In the lab, Be2SiO4 (R-3) shows a bulk modulus of 201 GPa (high-pressure X-ray diffraction). When phenakite (beryllium silicate) is calculated with r2SCAN, Reuss's bound at 300 K, the compression modulus is 183 GPa.